Task: estimate the r2SCAN meta-GGA result for Na3FeO3 (space group P21/c).
Answer: mean atomic volume 13.4 A^3/atom
Measurements on it find a volume of 13.73 Å³/atom (diffraction).